First-principles data

crystal & symmetry & system & experiment & theory & mean atomic volume [Å³/atom] \\
\hline
Mg$_3$NpN$_4$ & P2/c & - & - & DFT-r2SCAN & 11.4 \\
MgFe$_2$PdO$_6$ & R3 & - & - & DFT-r2SCAN & 10.3 \\
Mg2GaPN4 & Pmn21 & - & - & DFT-r2SCAN & 11.0 \\
SmIrIn & P$\bar{6}$2m & - & - & DFT-r2SCAN & 21.9 \\
sodium tetratellurite & P$\bar{1}$ & - & Na2Te4O9 (Pccn): volume 15.48 Å³/atom (298 K, diffraction) & DFT-r2SCAN & 15.6 \\
Nb$_8$Al$_{16}$C$_{20}$F & R3m & non-spin-polarized & - & DFT-r2SCAN & 11.2 \\
BiScO$_4$ & P2/c & - & - & DFT-r2SCAN & 12.6 \\
Ag$_4$Al$_3$ & Immm & - & - & DFT-r2SCAN & 16.3 \\